- C3 Ge1 Si6 (No. 8): DFT (PBEsol) lattice constant a 11.39 Å, lattice constant b 3.335 Å, lattice constant c 8.450 Å
- ordered CdS0.5Se0.5 (No. 160), As_Se, 14.3% As doping, in-plane biaxial strain of +0.5%, (0001) orientation (pseudocubic {111}): DFT (PBEsol) lattice constant a 4.233 Å, lattice constant c 20.65 Å, mean distance from the doped site to its 4 nearest neighbours 2.576 Å, change in volume per atom 0.343 %
- Sr2ZrSnO6 (strontium zirconium tin oxide) (No. 123): DFT (PBEsol) lattice constant a 4.107 Å, lattice constant c 8.145 Å, density 5.817 g/cm³, mean distance to the nearest neighbour 2.204 Å, mean distance from Sr to its 12 nearest neighbours 2.896 Å
- InBi (P4/nmm), Sn substituting for Bi, 25% Sn: DFT (PBEsol) lattice constant a 4.869 Å, lattice constant c 4.729 Å, mean distance from the doped site to its 4 nearest neighbours 3.190 Å, change in volume per atom -3.824 %
- Mo1 Se1 Te1 (No. 6): PBE+D3(BJ) lattice constant a 6.077 Å, lattice constant b 3.351 Å, lattice constant c 13.15 Å, density 7.517 g/cm³, mean distance to the nearest neighbour 2.617 Å, β of the conventional cell 93.60 °
- B2 In1 N3 (No. 193), Be_B, 1/12 substitution: DFT-LDA lattice constant a 4.878 Å, lattice constant c 6.860 Å, mean distance from the doped site to its 3 nearest neighbours 1.604 Å, change in volume per atom -0.371 %
- CdI2-type MgBr2, Se_Br, (0001)-oriented, in-plane biaxial strain of -0.5%, 1 of 18 sites doped: PBE+D3(BJ) lattice constant a 3.795 Å, lattice constant c 6.222 Å, mean distance from the doped site to its 3 nearest neighbours 2.607 Å, change in volume per atom -1.025 %
- ordered W0.5Mo0.5S2 (No. 59): r²SCAN+D3(BJ) lattice constant a 3.169 Å, lattice constant b 12.36 Å, lattice constant c 5.491 Å, density 6.301 g/cm³, mean distance to the nearest neighbour 2.400 Å, mean spacing of the layers 6.178 Å
- beta-Li3PO4 (No. 31), Mg_Li (site 1 of 2), 1/12 substitution: DFT (PBE) lattice constant a 6.289 Å, lattice constant b 5.339 Å, lattice constant c 4.913 Å, mean distance from the doped site to its 4 nearest neighbours 2.083 Å, change in volume per atom 3.857 %
- ordered MoS1.75Se0.25 (No. 156), As_S (site 3 of 7), As doping level: 4.76%: r²SCAN+D3(BJ) lattice constant a 3.196 Å, lattice constant c 24.55 Å, mean distance from the doped site to its 3 nearest neighbours 2.526 Å, change in volume per atom -0.334 %
- C3 Ge2 Si4 Sn1 (No. 156): DFT (PBEsol) lattice constant a 3.465 Å, lattice constant c 14.72 Å
- Sr2HfTiO6 (I4/m): DFT (PBEsol) lattice constant a 5.600 Å, lattice constant c 8.042 Å, density 6.552 g/cm³, mean distance to the nearest neighbour 2.098 Å, shortest distance between two atoms 1.959 Å
- beta-Ge3N4 (P63/m): DFT (PBEsol) lattice constant a 8.051 Å, lattice constant c 3.082 Å, density 5.258 g/cm³, mean distance to the nearest neighbour 1.836 Å, shortest distance between two atoms 1.834 Å [expt.: a = 8.038, c = 3.074 Å (β); Ge3N4 (rhombohedral, R-3): density 5.25 g/cm³ (pycnometry)]
- Bi2 Ge1 Te4 (No. 166), Sb_Te (3-fold site), 1/16 substitution: rev-vdW-DF2 lattice constant a 4.342 Å, lattice constant c 41.31 Å, mean distance from the doped site to its 3 nearest neighbours 3.035 Å, change in volume per atom -1.128 %
- Mn2 P1 Sb1 Se6 (No. 146): rVV10 lattice constant a 6.559 Å, lattice constant c 19.55 Å, density 5.036 g/cm³, mean distance to the nearest neighbour 2.464 Å, mean spacing of the layers 6.517 Å
- ordered Ta0.8Nb0.2C (No. 166), B_C (site 2 of 3), B doping level: 20%: r2SCAN meta-GGA lattice constant a 3.177 Å, lattice constant c 38.97 Å, mean distance from the doped site to its 6 nearest neighbours 2.270 Å, change in volume per atom 1.639 %
- Li2Si2O5 (Ccc2): DFT-LDA lattice constant a 5.748 Å, lattice constant b 14.55 Å, lattice constant c 4.736 Å [expt.: a = 5.807, b = 14.582, c = 4.773 Å (293 K, diffraction, on the paper's own axes)]
- Au-Cu-Sn compound AuCuSn2 (No. 164): DFT (PBEsol) lattice constant a 4.231 Å, lattice constant c 5.233 Å, density 10.19 g/cm³, mean distance to the nearest neighbour 2.668 Å, shortest distance between two atoms 2.617 Å [expt.: a = 4.26, c = 5.269 Å (single crystal, X-ray diffraction)]
- In2AlP3 (indium aluminum phosphide) (No. 156): DFT (PBE) lattice constant a 4.102 Å, lattice constant c 10.08 Å
- HfWO4 (hafnium tungsten oxide) (No. 65), vanadium atom occupying a W lattice site, 1/4 substitution: DFT (PBEsol) lattice constant a 6.707 Å, lattice constant b 6.829 Å, lattice constant c 3.057 Å, mean distance from the doped site to its 6 nearest neighbours 2.012 Å, change in volume per atom -1.347 %
- Ag3Al4 (R3m): DFT (PBEsol) lattice constant a 2.917 Å, lattice constant c 46.35 Å, density 6.293 g/cm³, mean distance to the nearest neighbour 2.745 Å, shortest distance between two atoms 2.727 Å
- cuprite Cu2O: DFT (PBEsol) lattice constant a 4.232 Å, density 6.270 g/cm³, mean distance to the nearest neighbour 1.832 Å, shortest distance between two atoms 1.832 Å [expt.: a = 4.26 Å (cubic), density 6 g/cm³ (cubic)]
- HfZr2N3 (hafnium zirconium nitride) (No. 164), Nb_Zr (site 1 of 2), Nb doping level: 8.33%: DFT (PBE) lattice constant a 3.168 Å, lattice constant c 16.43 Å, mean distance from the doped site to its 6 nearest neighbours 2.259 Å, change in volume per atom -0.720 %
- Co-Ru-Al compound CoRuAl2 (No. 123): DFT (PBEsol) lattice constant a 2.913 Å, lattice constant c 5.793 Å, density 7.226 g/cm³, mean distance to the nearest neighbour 2.505 Å, shortest distance between two atoms 2.492 Å